With SevenNet-0 (machine-learned potential), we obtain for CrFeO3 (R3c) (-1% biaxial strain in the (0001) plane) a cell volume per atom of 10.3 A^3/atom. Calculations on strontium titanium ruthenium oxide (Sr2TiRuO6) (I4/m, No. 87) (-3.6% (100) biaxial strain, out-of-plane dimension fixed) with GGA-PBE yield a spin polarisation in the vicinity of the Fermi level of -58.08 %, a maximum local spin moment of 1.338 Bohr magnetons and a half-trace of the in-plane stress tensor (compression negative) of -17.73 GPa. With GGA-PBEsol, we obtain for ScYSi2O7 (C2, No. 5) (biaxially strained by +3% in the (010) plane) a maximum first-shell bond length around yttrium of 2.455 Å and a lattice strain Δd/d_0 of the (010) planes of -2.991 %. With GGA-PBE, we obtain for ordered Cr2S1.5Se1.5 (R3, No. 146) a maximum local spin moment of 3.170 Bohr magnetons. When GeS0.5Se0.5 (alloy, Pnma) is measured, the smallest direct gap is 1.38 eV (polarised absorption and photoreflectance). With LDA (VWN), we obtain for ordered GeS0.5Se0.5 (Pmn21, No. 31) a calculated direct gap E_g,dir of 1.013 eV. Calculations on GeNb2O6 (R3, No. 146) with HSE06@PBE yield a calculated direct gap E_g,dir of 3.603 eV. As measured, Mn3Ga (D022, I4/mmm) has a saturation moment per atom of 0.26 μB. With GGA-PBEsol, we obtain for the Mn-Ga compound Mn3Ga (Pm-3m, No. 221) a net magnetization of 1.07 μB/atom. With GGA-PBEsol, we obtain for ZrTiO4 (C2/m) (+2.4% uniaxial strain along [010]) an E_strained − E_unstrained of 4.699 meV/atom and a uniaxial tensile stress (negative in compression) of 4.989 GPa. Calculations on the Co-Ag-Cu compound Co2AgCu3 (Pm, No. 6) with GGA-PBEsol yield a net magnetization of 0.50 μB/atom. With GGA-PBEsol, we obtain for the Fe-Co-Pd-Ni compound Fe5Co2Pd2Ni (Amm2, No. 38) (uniaxial [100] strain of -1%) a density of electronic states g(E) within roughly 0.2 eV on either side of the Fermi level of 0.840 states/eV per atom, a spin polarisation in the vicinity of the Fermi level of -61.92 %, a maximum local spin moment of 2.772 Bohr magnetons, an E_strained − E_unstrained of 0.695 meV/atom and a uniaxial tensile stress (negative in compression) of -1.819 GPa. With GGA-PBEsol, we obtain for InGaPSb (Pmm2) (+0.8% biaxial strain in the (010) plane) a cell volume per atom of 27.1 A^3/atom. Calculations on calcium cadmium bismuth fluoride (CaCdBiF) (P4/nmm, No. 129) with HSEsol yield a calculated direct gap E_g,dir of 0.723 eV.